Computed values

Task: estimate the PBEsol result for SnPbSb2O4ICl (Cm) (SL with (m, n) = (2, 2)).
Answer: static dielectric constant 39.7

Task: estimate the PBEsol result for Li2TaNbO4 (P-3m1) (SL with (m, n) = (2, 2)).
Answer: static dielectric constant 14.2

Task: estimate the PBEsol result for Hf2Au2InGa (R3m) (1 + 1 superlattice) (remark: doubtful).
Answer: static dielectric constant 24.0

Q: What does PBEsol give for CaMgSn2O6 (Amm2) (SL with (m, n) = (1, 1))?
A: The static dielectric constant is 42.7.

Task: estimate the PBEsol result for K2AlRhSeS3 (Cm) (SL with (m, n) = (1, 1)).
Answer: static dielectric constant 11.5

Task: estimate the LDA result for RbKCu2C4 (P-4m2) (SL with (m, n) = (1, 1)) (remark: doubtful: it relaxed to a cell whose proportions differ from the given one's by over 8%).
Answer: static dielectric constant 7.3

Task: estimate the PBEsol result for B1 potassium bromide.
Answer: static dielectric constant 5.3
In the lab, it shows a static permittivity of 4.9 (B1, 10^2 to 10^10 Hz).

Task: estimate the PBEsol result for CsZnP (P63/mmc) (remark: doubtful).
Answer: static dielectric constant 14.1

Task: estimate the PBEsol result for GeO2 (germanium oxide) (I41/amd).
Answer: static dielectric constant 11.7
In the lab, GeO2 (P42/mnm) shows a static permittivity of 14.5 (single crystal, in the basal plane, infrared reflectance).

Q: What does PBEsol give for ZnSiO3 (zinc metasilicate) (R3c)?
A: The static dielectric constant is 24.9.

Q: What does PBEsol give for AlGaN2 (P-4m2) (2 + 2 superlattice)?
A: The static dielectric constant is 9.4.